Calculated properties

r2SCAN+D4 predicts that the (110) surface of rutile MgF2 (P42/mnm) (9.8 Å film) has an ionization potential of 9.21 eV. DFT-PBEsol gives a neutral Mg vacancy (10-fold site) in Mg10LaPd2 (P-1) (26-atom cell, from the pure elements) (remark: doubtful: it relaxed to a cell whose proportions differ from the given one's by over 8%) a formation enthalpy of 0.86 eV. DFT-PBEsol gives europium substituting for strontium (Eu_Sr) in RhIr3Sr2 (R-3m, #166) (1-in-8 replacement) a density of states within about 0.4 eV of the Fermi energy of 1.179 states/eV per atom, a DOS spin polarization near EF of 22.32 %, a net μ_spin per cell of 6.421 μ_B and a maximum site-projected spin moment of 6.506 μ_B. MACE-MPA-0 (machine-learned potential) predicts that AuCaAs (P-6m2, #187) has a Voigt–Reuss–Hill shear modulus of 24.70 GPa, a Young's modulus (Voigt–Reuss–Hill average) of 64.55 GPa, a single-crystal elastic constant C11 of 131.0 GPa, a single-crystal elastic constant C12 of 72.83 GPa, a single-crystal elastic constant C13 of 24.54 GPa and a single-crystal elastic constant C33 of 58.97 GPa. DFT-HSE06 predicts that AlCuSrN (P4/nmm, #129) has an atomic volume of 17.4 Å³/atom. rMS-RPBEl gives the (0001) surface of Ti2Mo5 (R-3m) (19.1 Å film) (remark: doubtful: it includes the strain energy of another functional's geometry) a surface formation energy of 3.34 J/m^2. WC predicts that hcp iron has a density of states within about 0.4 eV of the Fermi energy of 1.270 states/eV per atom. DFT-r2SCAN gives silver substituting for gold (Ag_Au) in Au2Ti (I4/mmm, #139) (1-in-18 replacement) an a-axis lattice constant of 3.432 Å, a cell length c of 8.596 Å, an average nearest-neighbor distance at the 10-coordinate dopant site of 2.832 Å and a ΔV_atom/V_atom of 0.007 %. DFT-PBEsol gives the (11-20) surface of Ca2NH (R-3m) (7.1 Å film) a surface formation energy of 1.19 J/m^2. r2SCAN+D3(BJ) gives the neutral oxygen vacancy (V_O) in IrFr4O4 (C2/m, #12) (36-atom cell, μi = μi(pure element)) (remark: not the ground state) a formation enthalpy of 3.93 eV. r2SCAN+D3(BJ)-ATM predicts that neutral indium on the antimony site (In_Sb) in double perovskite InSr2SbO6 (40-atom cell, μi = μi(pure element)) (remark: doubtful: it includes the strain energy of another functional's geometry) has a formation enthalpy of 4.53 eV. DFT-HSE06 gives the (11-20) facet of Ag2SrTe2 (P-3m1, #164) (9.3-Å-thick slab) a calculated minimum vertical band gap of 1.995 eV. DFT-HSE06 predicts that Zn substituting for Cu in Y2CuAl3 (P3m1) (1 in 4) (remark: doubtful: it includes the strain energy of another functional's geometry) has a substitution energy E_sub of -0.38 eV. HISS predicts that a neutral Sn-on-Ti antisite in a sheet of ZrTiSnS6 (36-atom cell) has an ionization potential of 7.49 eV. HSE03+SOC predicts that the (11-20) facet of CrMo2WN4 (P-6m2, #187) (5.6-Å-thick slab) has a WF of 4.45 eV. DFT-r2SCAN predicts that ZrCuTlSe3 (Cmcm, #63) has an a-axis lattice constant of 3.873 Å, a lattice constant b of 14.69 Å and a cell length c of 10.18 Å. Measurements on it find a = 3.847, b = 14.381, c = 10.15 Å (single crystal, single-crystal X-ray diffraction, on the paper's own axes). vdW-DF-cx gives the (100) facet of Zn8Ir (I4/mmm, #139) (16.3-Å-thick slab) a WF of 3.29 eV. PBEsol+U+D4 predicts that a sheet of UB2O6 (C2/c) (1 layer) has an ionization potential of 8.23 eV. DFT-r2SCAN predicts that beryllium substituting for palladium (Be_Pd) (site 2 of 2) in D022 Pd3Ta (1-in-27 replacement) has a substitution energy E_sub of 0.98 eV. MACE-MPA-0 (machine-learned potential) predicts that palladium substituting for tin (Pd_Sn) in K2NiF4-type barium orthostannate (1-in-5 replacement) has a substitution energy E_sub of 4.35 eV. HSE06+D3(BJ) gives Pt5SSe9 (P3m1, #156) (remark: doubtful) a density of states within about 0.4 eV of the Fermi energy of 0.134 states/eV per atom. SevenNet-l3i5 (machine-learned potential) gives GaZnPt12Ti2 (I4/mmm, #139) a Voigt–Reuss–Hill shear modulus of 61.33 GPa, a Young's modulus (Voigt–Reuss–Hill average) of 168.0 GPa, a maximum zone-centre phonon frequency ω_max of the modelled cell of 230.7 cm⁻¹, a ΔE_mix vs. P4/mmm TiPt6Ga and P4/mmm TiPt6Zn of -2.531 meV per atom, a VRH Poisson's ratio of 0.370 and a vL (polycrystal) of 4.131 km/s. DFT-PBEsol gives PtNi8 (I4/mmm) an atomic volume of 11.0 Å³/atom. r2SCAN+rVV10 predicts that Fe substituting for Ni in Ti4NiC2 (Cmcm) (1 in 6) has a density of states within about 0.4 eV of the Fermi energy of 0.529 states/eV per atom.